Calculated properties

At the r2SCAN+rVV10 level, tetragonal V₃Cu₂ (I4/mmm, #139) (4 GPa) shows a D(E) averaged from about 0.2 eV below to about 0.2 eV above E_F of 0.680 states/eV per atom. At the r2SCAN-L level, monoclinic TaMoIr₁₀ (C2/m, #12) shows an average volume per atom of 14.8 Å^3/atom. At the DFT-PBEsol level, cubic Cu₃AsS₄ (P4̄3m, #215) (biaxial ε_∥ = +3%, (111) plane) shows an average volume per atom of 18.4 Å^3/atom. As measured, unstrained Cu3AsS4 (Pmn21) has a volume of 18.37 Å³/atom (diffraction). At the DFT-r2SCAN level, monoclinic InGaY₄N₆ (Cm, #8) shows a lattice constant a of 11.93 Å, a lattice parameter b of 3.800 Å, a c of 8.404 Å, a theoretical density of 5.445 g/cm3, an average distance from each atom to its closest neighbor of 2.154 Å and a conventional unit cell angle β of 92.11 degrees. At the rSCAN level, Heusler NbCo2Al (Fm-3m) (+1.6% biaxial strain in the (001) plane, other dimensions held) shows a D(E) averaged from about 0.2 eV below to about 0.2 eV above E_F of 0.216 states/eV per atom, an avg. Fermi velocity v_F of 4.426 10⁵ m/s, a spin polarisation near the Fermi level of 99.94 % and a largest local magnetic moment (spin contribution) of 1.194 Bohr magnetons. As measured, unstrained NbCo2Al (Fm-3m) has an ordered moment of 0.67 μB (for Co). At the DFT-HSE06 level, Cs2Y2MgCdSe6 (Amm2) shows a calculated E_g^dir of 3.397 eV. According to DD-r2SCANH+SOC, Li3Tl2Br5 (C2/m) (+0.5% biaxial strain in the (001) plane) has a calculated E_g^dir of 5.047 eV. According to HISS, tetragonal RhSn₂ (I4/mcm, #140) (biaxial ε_∥ = +1%, (001) plane) has a calculated E_g of 0.00 eV. Experimentally, unstrained RhSn2 (C16, I4/mcm) has a band gap of 0 eV (a metal, no gap). According to PBEsol+DMFT, tetragonal Mg₂Sc₂Co (I4/mmm, #139) has a calculated E_g of 0.00 eV. At the AM05 level, KNa2CdH5 (Immm) shows a calculated E_g^dir of 1.791 eV. According to TPSSh, K3YI6 (R-3) has an average volume per atom of 50.0 Å^3/atom. According to DFT-r2SCAN, CdZn2STe2 (I-4m2) (+3% uniaxial strain along [001], other dimensions held) has a softest optical mode frequency at q = 0 (negative if unstable) of 41.42 cm⁻¹.